At the PBE+U level, Ag<sub>3</sub>CoF<sub>6</sub> (space group R-3) shows a lattice constant a of 9.836 Å and a lattice constant c of 11.29 Å.
According to PBEsol, Ca2TiMnO6 (space group P4/mmm) (remark: not the ground state) has a lattice constant a of 3.788 Å, a lattice constant c of 7.523 Å, a density of 4.291 g/cm³ and a mean distance to the nearest neighbour of 2.021 Å.
At the rev-vdW-DF2 level, TlSbPF (space group R3m) (-1.5% uniaxial strain along [1-100]) shows a lattice constant a of 3.823 Å, a lattice constant c of 22.35 Å, a density of 6.564 g/cm³, a mean distance to the nearest neighbour of 2.592 Å, a shortest distance from F to its first shell of neighbours of 2.568 Å and a longest distance from F to its first shell of neighbours of 2.573 Å.
According to PBE+D3(BJ), WMoS<sub>4</sub> (space group P-6m2) has a lattice constant a of 3.151 Å, a lattice constant c of 12.10 Å, a density of 6.513 g/cm³ and a mean distance to the nearest neighbour of 2.403 Å.
At the PBE level, MoMnN (space group F222) shows a lattice constant a of 5.885 Å, a lattice constant b of 5.887 Å, a lattice constant c of 7.698 Å, a density of 8.214 g/cm³ and a mean distance to the nearest neighbour of 2.022 Å.
At the PBE level, Heusler Rh2CuSn (space group Fm-3m) shows a lattice constant a of 6.218 Å, a density of 10.72 g/cm³ and a mean distance to the nearest neighbour of 2.692 Å. Experimentally, it has a = 6.146 Å (diffraction).
According to LDA, In<sub>3</sub>Ga<sub>2</sub>AlP<sub>6</sub> (space group Cm) ((001) plane strained biaxially by +0.75%) has a lattice constant a of 20.83 Å, a lattice constant b of 4.000 Å, a lattice constant c of 6.860 Å, a density of 4.303 g/cm³, a mean distance to the nearest neighbour of 2.392 Å and a shortest distance from Al to its first shell of neighbours of 2.362 Å.
At the PBE level, PtCoSi<sub>2</sub> (space group Pmc2<sub>1</sub>) (under uniaxial strain of -1.2% in the [100] direction) shows a lattice constant a of 3.354 Å, a lattice constant b of 5.983 Å, a lattice constant c of 5.346 Å, a density of 9.602 g/cm³, a mean distance to the nearest neighbour of 2.308 Å and a shortest distance from Co to its first shell of neighbours of 2.274 Å.
According to PBE, Fe<sub>5</sub>Co<sub>2</sub>PdNi<sub>2</sub> (space group P4/mmm) (under uniaxial strain of +1.5% in the [001] direction) has a lattice constant a of 2.956 Å, a lattice constant c of 13.76 Å, a density of 8.578 g/cm³, a mean distance to the nearest neighbour of 2.479 Å, a shortest distance from Ni to its first shell of neighbours of 2.459 Å and a longest distance from Ni to its first shell of neighbours of 2.663 Å.
According to PBE, Hf<sub>2</sub>Ti<sub>3</sub>N<sub>5</sub> (space group R-3m) ((0001) plane strained biaxially by -1%) has a lattice constant a of 3.068 Å, a lattice constant c of 38.02 Å, a density of 9.169 g/cm³, a mean distance to the nearest neighbour of 2.169 Å, a shortest distance from Ti to its first shell of neighbours of 2.141 Å and a longest distance from Ti to its first shell of neighbours of 2.158 Å.
According to PBE+D3(BJ), In3GaSe2S2 (space group P3m1) (+3% biaxial strain in the (0001) plane) has a lattice constant a of 3.994 Å, a lattice constant c of 15.80 Å, a density of 4.839 g/cm³, a mean distance to the nearest neighbour of 2.580 Å, a shortest distance from S to its first shell of neighbours of 2.475 Å and a longest distance from S to its first shell of neighbours of 2.562 Å.
At the PBEsol level, Na<sub>2</sub>Li<sub>2</sub>OSe (space group R3m) shows a lattice constant a of 4.228 Å, a lattice constant c of 19.23 Å, a density of 2.592 g/cm³, a mean distance to the nearest neighbour of 2.298 Å, a shortest distance from Se to its first shell of neighbours of 2.650 Å and a longest distance from Se to its first shell of neighbours of 2.717 Å.